DFT results

NaCl-type InTe, +1% biaxial strain in the (001) plane, other dimensions held by GGA-PBE => density of states within about 0.2 eV of the Fermi level 0.518 states/eV per atom, energy relative to the unstrained cell 1.706 meV/atom, mean in-plane stress, positive in tension 0.842 GPa
CuAl2-type CrSb2 (I4/mcm), spins alternating (001) planes by rSCAN => calculated band gap 0.00 eV; vs experiment: CrSb2 (Pnnm): band gap = 0.1 eV (single crystal, activated resistivity)
Al2GeSiO7 (Cm) by GGA-PBE (remark: doubtful) => hole mass (harmonic mean over directions) 2.006 m_e
ordered Sn0.5Ge0.25Si0.25 (R3m) by GGA-PBE => volume 29.2 Å³/atom
ordered In0.25Ga0.25Al0.5N (I-4), +2.4% uniaxial strain along [100], other dimensions held by PBE0@PBE => calculated smallest direct gap 3.907 eV
cotunnite HfO2, -2% biaxial strain in the (010) plane by GGA-PBE => energy relative to the unstrained cell 12.72 meV/atom, mean in-plane stress, positive in tension -10.10 GPa
cobalt nickel silicide (CoNiSi4) (R-3m), +1.5% uniaxial strain along [0001] by GGA-PBE => lattice constant a 3.790 Å, lattice constant c 18.95 Å, density 4.859 g/cm³, mean distance to the nearest neighbour 2.322 Å, shortest distance from Ni to its first shell of neighbours 2.345 Å, longest distance from Ni to its first shell of neighbours 2.392 Å
titanium chromium nitride (Ti3CrN4) (Pm-3m) by vdW-DF-C09 => volume 9.2 Å³/atom